DFT results

AsSbSTe2, sheet, -1.5% biaxial strain in its plane by DFT (PBEsol) => theoretical minimum direct energy gap 0.931 eV
YGaN2 in R-3m, on the lattice of ScGaN2 by GW (G0W0 from PBE) => theoretical minimum direct energy gap 3.118 eV
demicheleite-(Cl) (BiSCl) in Pnma by PW91 => theoretical minimum direct energy gap 1.874 eV; vs measured: band gap = 1.89 eV (SbSI type)
ScBiAl2O6 (scandium bismuth aluminum oxide) in R3 by DFT (PBE) => theoretical minimum direct energy gap 3.077 eV
LuTaO4 (lutetium tantalum oxide) in P-4m2 by HSE06@PBE => theoretical minimum direct energy gap 5.049 eV
KLaZr2O6 in I-42m by HSE06@PBE => theoretical minimum direct energy gap 5.644 eV
Ti2N2O in Cc, -3.6% biaxial strain in the (001) plane by DFT-LDA => theoretical minimum direct energy gap 1.527 eV
InGa3N4 (indium gallium nitride) in Pmn2_1 by HSE06@PBE => theoretical minimum direct energy gap 2.183 eV; vs measured: InGa3N4 (alloy, P63mc): band gap = 2.55 eV (film, 105 nm, 295 K, optical transmission)
2H-AlP, +1.12% shear strain between [11-20] and [0001] by TASK => theoretical minimum direct energy gap 3.795 eV; vs measured: unstrained AlP (zincblende, F-43m): smallest direct gap = 3.62 eV (298 K)
Na2TaNbO6 (sodium tantalum niobium oxide) in Fm-3m, at 2.5 GPa by HSE06@PBE => theoretical minimum direct energy gap 3.875 eV
AlAsO4 in P3_221, on the lattice of AlPO4 by HSE06@PBE => theoretical minimum direct energy gap 6.134 eV
Cs2PbSnBr6 (cesium lead tin bromide) in Fm-3m by HSE06@PBE => theoretical minimum direct energy gap 1.497 eV